1. Mg2BeCd3Te6 (P3m1), -1.5% biaxial strain parallel to (0001): PET-MAD-S 1.6 (machine-learned potential) elastic strain energy 3.212 meV atom⁻¹, avg. in-plane stress (+ = tension) -1.069 GPa
2. IrSn4 (Ccce), +1% uniaxial strain along [001]: r2SCAN uniaxial tensile stress (negative in compression) 1.304 GPa
3. CsMg2Zn2Bi3 (R-3m): PBEsol E_f -0.18 eV per atom
4. La2YScO6 (P-6m2), -3% axial strain along [0001] at fixed cross-section: PET-OMat-S (machine-learned potential) elastic strain energy 17.91 meV atom⁻¹, uniaxial tensile stress (negative in compression) -9.848 GPa
5. Lu2CuO4 (I4/mmm): PBEsol+SOC density of states within about 0.2 eV of the Fermi energy 0.097 states/eV per atom
6. NaScSe2 (P3m1): HSEsol effective mass of electrons 0.93 mₑ
7. Pu (Fddd), +1.2% biaxial strain parallel to (010): HISS (remark: doubtful: it relaxed to a cell whose proportions differ from the given one's by over 8%) density of states within about 0.2 eV of the Fermi energy 0.404 states/eV per atom, avg. Fermi velocity v_F 3.661 10⁵ m/s, elastic strain energy 8.541 meV atom⁻¹, avg. in-plane stress (+ = tension) 6.786 GPa
8. La3TiAl2O9 (P-3m1), +3% biaxial strain in (11-20), no Poisson relaxation: r2SCAN net magnetization 0.07 μB per atom
9. MnC18N5H16O4 (P-1), under uniaxial strain of +4.5% in the [001] direction: HSE06 (remark: doubtful) effective mass of electrons 2.66 mₑ
10. MgHg2S3 (Cc), under uniaxial strain of +1.2% in the [010] direction: HSE06 lattice constant a 7.100 Å, b-axis lattice constant 12.51 Å, lattice parameter c 7.123 Å, calculated density 5.794 g cm⁻³, average nearest-neighbour interatomic distance 2.492 Å, shortest S–neighbor distance in the first coordination shell 2.455 Å
11. TaCoNi2 (P4/mmm): PBEsol bulk elastic modulus 255 GPa
12. FeCoPtNi (Pmmm): EAM (force field) bulk elastic modulus 185 GPa
13. Pb2Cd2S3Se (Pmm2): CAM-B3LYP calculated bandgap energy 4.28 eV
14. brownmillerite Sr2In2O5 (Ima2), -0.8% biaxial strain parallel to (100): PBEsol effective mass of electrons 0.30 mₑ
15. Mg2LaRh (Cmcm): PBEsol lattice constant a 4.051 Å, b-axis lattice constant 10.29 Å, lattice parameter c 8.586 Å, calculated density 5.389 g cm⁻³, average nearest-neighbour interatomic distance 2.787 Å
16. Sc2Sn2O7 (C2/m): PBEsol Debye temperature Θ_D from the average sound velocity 398.2 K
17. MnAu2Ag6 (P-1), +2% axial strain along [100] at fixed cross-section: PBEsol+DMFT highest long-lived on-site d-electron moment in the paramagnetic (PM) phase 3.855 μ_B, max. instantaneous d moment 3.927 μ_B
18. KCN5O2 (Cc), -0.5% biaxial strain in the (001) plane: HSE06 cell volume per atom 14.6 A^3/atom
19. Ag2Cu2Al (Imm2), under uniaxial strain of -1% in the [100] direction: PBEsol density of states within about 0.2 eV of the Fermi energy 0.268 states/eV per atom, uniaxial tensile stress (negative in compression) -0.467 GPa
20. Sc5Ag4Zn (P4/mmm): PET-OMAD-S (machine-learned potential) cell volume per atom 19.0 A^3/atom
21. FePt (Pm-3m): SCAN (remark: not the ground state) E_f -0.28 eV per atom; vs experiment: FePt (P4/mmm): formation enthalpy -46 kJ/mol, or -0.2384 eV/atom (high-temperature direct synthesis calorimetry)
22. NbMoGa6 (P4/mmm), fixed NbMoAl6 cell: PBEsol net magnetization 0.07 μB per atom
23. CO2 (Pbcn), under 2 GPa: HSE06+D3 calculated E_g^dir 8.482 eV
24. LiNbFeSn (F-43m): PBEsol calculated bandgap energy 0.64 eV
25. MgHg3Se3Te (Amm2): HSE06 cell volume per atom 30.1 A^3/atom
26. Rb4NaLiB2P4 (Cm), fixed K4NaLiB2P4 cell: evGW0@r2SCAN lowest photon energy hν with α ≥ 10 μm⁻¹ 3.852 eV, reflectance (589 nm) 14.22 %, RI at 589 nm 2.211, extinction coefficient k at 589 nm 0.000, RI at 193 nm 1.984, extinction coefficient k at 193 nm 1.007
27. Ce2N2Cl5 (Cmmm): r2SCAN cell volume per atom 26.9 A^3/atom
28. K2CuC2O6 (Fdd2), at 6 GPa: HSE06 cell volume per atom 12.4 A^3/atom; vs experiment: K2CuC2O6 (Fdd2) at ambient pressure: volume 14.11 Å³/atom (diffraction)
29. Nb2Co8NiGa (P3m1): r2SCAN net magnetization 0.95 μB per atom
30. Ni5In2Bi (I4/mmm): PET-OMat-S (machine-learned potential) cell volume per atom 15.0 A^3/atom
31. Zr2SnS6 (P-3m1): rev-vdW-DF2 cell volume per atom 22.6 A^3/atom
32. ScPd3B (Pm-3m): RPA@r2SCAN (remark: doubtful: it includes the strain energy of another functional's geometry) E_f -0.54 eV per atom